Computed values

AM05 run on NaIn(TeO3)2 (Pbca) finished: volume per atom = 15.1 A^3/atom [measured: volume = 14.96 Å³/atom (298 K, diffraction)]
vdW-DF-cx run on hexagonal Fe₂Ta (P6₃/mmc, #194) finished: volume per atom = 12.4 A^3/atom